HSE12s gives Pt4Ni3 [R3] (without spin polarization) a calculated Eg of 0.0 eV.
HSE06 predicts that Hf2RuAl3 [P63/mmc] (remark: without LO-TO splitting) has a highest-frequency Γ mode without LO–TO splitting of 492 cm-1.
HISS gives AgNi8CuSn2 [P3m1] a calculated Eg of 0.0 eV.
r2SCAN+D3(BJ) gives Nb3TeI7 [P3m1] (uniaxial strain ∥ [11-20]: +0.8%) an average volume per atom of 32 Å³ per atom.
BEEF-vdW gives InGaAsSb [P4/mmm] (pressurized to 0.5 GPa) an electronic DOS in a window of about ±0.2 eV centered on the Fermi energy of 0.616 states/eV per atom and a ⟨vF⟩ of 7.652 10⁵ m/s.
PBEsol predicts that Cr5Ir [P4/mmm] (under biaxial strain of +1.5% in the (001) plane) has a lattice parameter along the a axis of 2.858 Å, a cell length c of 8.713 Å, a ρ_calc of 10.55 g/cm^3, an average nearest-neighbour interatomic distance of 2.449 Å, a d_min(Cr–first shell) of 2.407 Å and a maximum first-shell bond length around chromium of 2.858 Å.
LDA predicts that carbon dioxide (CO2) [Pbcn] (pressurized to 3 GPa) has a directionally averaged hole effective mass (harmonic mean) of 2.072 m_0.
PBEsol+DMFT predicts that Fe2B [I4/mcm] has a largest screened d-shell local moment in the paramagnetic phase of 0.860 μ_B, a highest instantaneous on-site magnetic moment of the d electrons of 1.931 μ_B and a quasiparticle mass enhancement factor m*/mb of 2.106.
r2SCAN gives IrRhGe4 [P4/mmm] a formation enthalpy of -0.3 eV/atom.
r2SCAN gives ZrCuGe [P4/nmm] a formation enthalpy of -0.6 eV/atom.
r2SCAN gives Ti3MoCo2Cu2 [P4mm] a bulk modulus B0 of 180 GPa.
r2SCAN predicts that Zr2WSi2 [P4/mbm] has a spectral reflectance at 589 nm of 51.41 %, a 589 nm refractive index of 3.596, an Im(ñ) at 589 nm of 2.912, a 193 nm refractive index of 2.399 and an Im(ñ) at 193 nm of 2.166.
AM05 predicts that V5MoC4 [P4/m] (remark: doubtful: it includes the strain energy of another functional's geometry) has a formation enthalpy of -0.3 eV/atom.
SevenNet-0 (machine-learned potential) predicts that Hf5ZrSn2Ge [Amm2] (uniaxial strain ∥ [010]: +1.2%) has an E_strain of 0.543 meV atom⁻¹ and a uniaxial stress (tension positive) of 0.693 GPa.
PET-OMat-S (machine-learned potential) predicts that PdPt6 [R-3m] has a formation enthalpy of 0.1 eV/atom.
MACE-MPA-0 (machine-learned potential) gives Cu2CdO4 [I41/a] an elastic constant C44 of 44.66 GPa, a Poisson's ratio (Hill) of 0.343, a polycrystalline P-wave velocity of 5.183 km/s, a transverse sound velocity vt of the polycrystalline aggregate of 2.537 km/s and a Debye temperature (elastic) of 378.6 K.
PBEsol predicts that Pt2Co5Ni3 [P3m1] has an electronic DOS in a window of about ±0.2 eV centered on the Fermi energy of 1.072 states/eV per atom, a spin polarization near EF of -69.03 % and a maximum spin magnetic moment on a single atom of 1.837 μ_B.
HSE06 predicts that KAlSTe [I212121] (lattice fixed to that of AgAlSTe) has a conduction-band effective mass of 0.41 m_0.
vdW-DF-cx predicts that Bi2InS4Cl [C2/m] has a G_Hill of 30.48 GPa, a Hill-averaged Young's modulus of 77.81 GPa, a Poisson's ratio (Hill) of 0.277, a polycrystalline P-wave velocity of 3.986 km/s and a transverse sound velocity vt of the polycrystalline aggregate of 2.215 km/s.
rVV10 gives C10H6S2 [P-1] (pressurized to 1 GPa) a conduction-band effective mass of 1.35 m_0.
LDA gives Na2MoF6 [P-31m] (under biaxial strain of +1.5% in the (10-10) plane) a net magnetization of 0.2 μB per atom.
PBEsol predicts that Rb2K2ZnP2 [R-3m] (uniaxial strain ∥ [1-100]: +2.4%) has an average volume per atom of 36 Å³ per atom.
PBEsol gives Lu3O4I [P4/mmm] an average volume per atom of 17 Å³ per atom.
r2SCAN gives post-perovskite ferric oxide [Cmcm] (under biaxial strain of -2.4% in the (001) plane) a lattice parameter along the a axis of 2.765 Å, a unit cell dimension b of 9.177 Å, a cell length c of 7.444 Å, a ρ_calc of 5.614 g/cm^3, an average nearest-neighbour interatomic distance of 1.979 Å and a d_min(Fe–first shell) of 1.976 Å. When unstrained Fe2O3 (hematite, R-3c) is measured, the density is 5.12 g/cm³.
r2SCAN gives Al3N2As [I-4m2] (+1.5% biaxial strain in the (001) plane, other dimensions held) an electronic DOS in a window of about ±0.2 eV centered on the Fermi energy of 0.039 states/eV per atom, an E_strain of 6.226 meV atom⁻¹ and an avg. in-plane stress (+ = tension) of 4.753 GPa.
TPSS predicts that Zr2TiCN2 [P3m1] (remark: doubtful: it includes the strain energy of another functional's geometry) has a formation enthalpy of -1.6 eV/atom.
LDA predicts that calcium indate (CaIn2O4) [Fd-3m] (remark: doubtful) has a directionally averaged hole effective mass (harmonic mean) of 1.703 m_0.
MACE-MPA-0 (machine-learned potential) gives BaLi2Al [Cmcm] a bulk modulus B0 of 19 GPa.
r2SCAN gives TiPdGe [Pnma] an average volume per atom of 15 Å³ per atom. Experimentally, TiPdGe (P-62m) has a volume of 15.52 Å³/atom (293 K, diffraction).
rev-vdW-DF2 gives rock-salt ZnO [Fm-3m] an average volume per atom of 10 Å³ per atom. As measured, ZnO (P63mc) has a volume of 11.80 Å³/atom (diffraction).
GAM predicts that LaLuCu2O4 [P-3m1] has a formation enthalpy of -2.0 eV/atom.
r2SCAN gives Pd4In3Sn2Sb [P3m1] a formation enthalpy of -0.4 eV/atom.